Compound  Symmetry  System  Theory  Volume per atom [Å³ per atom]  experiment
C6H6S6  P21/c  at a pressure of 6 GPa  r²SCAN+D3(BJ)  10.8  C6H6S6 (P21/c) at ambient pressure: volume = 13.81 Å³/atom (293 K, diffraction)